Simulation summary

RhAl$_3$ (space group #221)
functional: GGA-PBEsol
calculated electronic band gap: 0.00 eV

InGaP$_2$ (space group #156), +2.4% [0001] uniaxial strain
functional: LAK
calculated electronic band gap: 1.20 eV
lab value: unstrained Ga0.5In0.5P (alloy, F-43m): band gap 1.9 eV (298 K, direct, random alloy (disordered Ga/In))

rock-salt SrS, [001]–[110] shear strain: +1.5%
functional: GGA-PBE
calculated electronic band gap: 2.46 eV
lab value: unstrained SrS (Fm-3m): band gap 4.1 eV (298 K)

2H-SiC (space group P63mc), at 2 GPa
functional: GW (G0W0@PBE)
calculated electronic band gap: 3.12 eV
lab value: SiC (2H, P63mc) at ambient pressure: band gap 3.3 eV (indirect)

Y$_3$GaN$_4$ (space group #115)
functional: optB88-vdW
calculated electronic band gap: 1.15 eV

hcp Zr
functional: DFT-LDA
calculated electronic band gap: 0.00 eV
lab value: band gap 0 eV (a metal, no gap)

AlTiCN (space group #156), cell parameters taken from AlWCN
functional: r²SCAN
calculated electronic band gap: 1.22 eV

wurtzite AgBr (space group P63mc)
functional: HSE06@PBE
calculated electronic band gap: 2.32 eV
lab value: AgBr (Fm-3m): band gap 2.5 eV (powder, UV-vis diffuse reflectance)